DFT results

According to LC-ωPBE, AlGa2N3 [No. 119] (-0.8% uniaxial strain along [110]) has a calculated E_g^dir of 9.341 eV. In experiments on AlGa2N3 (alloy, P63mc), the band gap is 4.09 eV (film, photoluminescence peak).